First-principles data

crystal	space group	case	theory	remark	result	experiment
tetragonal LaVO4	I4_1/amd, #141	-	DD-RSH-CAM	-	computed widest band gap in the vicinity of the Fermi level 6.264 eV; computed energy separation between the highest filled and lowest empty states 6.264 eV	LaVO4 (monoclinic monazite, P21/c): band gap 3.5 eV (powder)
O1 Zn1	F-43m, #216	cadmium substituting for zinc (Cd_Zn), 1 in 16	r2SCAN	-	a-axis lattice constant 4.583 angstrom; mean distance between the dopant and its 4 nearest neighbours 2.169 angstrom; atomic volume change ΔΩ/Ω0 2.005 %	-
Hf3 Si1	-	slab model of the (111) surface, about 7 Å thick, with Ni for the outermost Hf	PBEsol	-	density of electronic states g(E) within roughly 0.2 eV on either side of the Fermi level 0.952 states/eV per atom	-
RbCuFCl2	I4/mcm	-	LDA	-	computed band gap 0.00 eV	-
ZrRuRhGa	F-43m	(110) surface, 6.6 Å film	r2SCAN	-	work function 4.20 eV	-
KPb2C2O6F	P63/mmc	sheet, 2 layers	vdW-DF-C09	-	electron affinity (EA) 2.28 eV	-
Ir4 Mn1	I4/m, #87	(001) face, 3.8 Å film	PBEsol	not the ground state; doubtful	density of electronic states g(E) within roughly 0.2 eV on either side of the Fermi level 1.529 states/eV per atom; spin polarization P close to the Fermi level 2.68 %	-
kesterite-type Cu2ZnGeS4	-	-	RS-DDH	-	computed widest band gap in the vicinity of the Fermi level 1.723 eV; computed energy separation between the highest filled and lowest empty states 1.723 eV	band gap 2.25 eV (single crystal, spectroscopic ellipsometry at room temperature)
Cu1 Mg4 Pd5	P4/mmm, #123	platinum substituting for palladium (Pt_Pd) (next to 4 Cu, 4 Mg and 6 Pd), 1 in 20	vdW-DF2	-	density of electronic states g(E) within roughly 0.4 eV on either side of the Fermi level 0.328 states/eV per atom	-
Ag1 F6 Na2 Sc1	R3, #146	neutral fluorine interstitial (F_i), 30-atom cell	r2SCAN	-	maximum change in position of a host atom 0.945 angstrom	-
filled beta-Mn-type Mo3Ni2N	-	-	r2SCAN+rVV10	-	ΔHf -0.30 eV per atom	-
Y2TaNbSe8	C2	-	r2SCAN	-	crystal density 6.013 g cm⁻³; ⟨dNN⟩ 2.571 angstrom; a-axis lattice constant 8.180 angstrom; unit-cell parameter b 14.17 angstrom; lattice constant c 6.425 angstrom; cell angle beta (conventional cell) 126.5 deg	-
O7 Sr2 Ta2	C2/m, #12	(110) face, 5.6 Å film	PBEsol	-	computed direct band gap 3.829 eV	bulk O7 Sr2 Ta2 (Cmcm): band gap 4.6 eV
In3 Te3 Y10	P-62m, #189	neutral indium antisite on the tellurium site (In_Te), 32-atom cell, from the pure elements	PBEsol	-	energy of formation 1.64 eV	-
NdBr3	Cmcm	sheet, 1 layer	rVV10+SOC	-	computed band gap 0.49 eV	-
ZrSnS3Se	P3m1	Ta substituting for Zr (site 2 of 2), 1 in 6	RS-DDH	-	computed energy separation between the highest filled and lowest empty states 0.000 eV	-
As1 Ni5 Te2	I4/mmm, #139	two-dimensional crystal, 3 layers	optB88-vdW	-	density of electronic states g(E) within roughly 0.2 eV on either side of the Fermi level 0.754 states/eV per atom	-
Ba1 Ga2 Pt1	R-3m, #166	strontium substituting for barium (Sr_Ba), 1 in 8	HSE06	-	substitution energy E_sub 0.05 eV	-
As1 O8 P1 Zn3	P1, #1	-	r2SCAN+D3(BJ)	-	ε(0) 9.3	-
Co4 Fe1 Pt5	Pmmm, #47	(110) face, 8.6 Å film	HSE06	doubtful: it includes the strain energy of another functional's geometry	surface energy 1.59 J/m²	-
CaYIr	F-43m	(110) surface, 16.6 Å film	vdW-DF-cx	doubtful: it includes the strain energy of another functional's geometry	surface energy 1.19 J/m²	-
Pt5In2	Cccm	neutral In-on-Pt antisite (site 1 of 3), 28-atom cell	r2SCAN	-	average outward movement of the atoms coordinating the defect site 0.024 angstrom; maximum change in position of a host atom 0.141 angstrom	-
Al1 Au6 Pd2	C2/m, #12	-	HISS	-	computed band gap 0.00 eV	-
Ca3 Cu4 Si2	C2/m, #12	(010) face, 4.0 Å film	SG4	doubtful: it includes the strain energy of another functional's geometry	surface energy 1.11 J/m²	-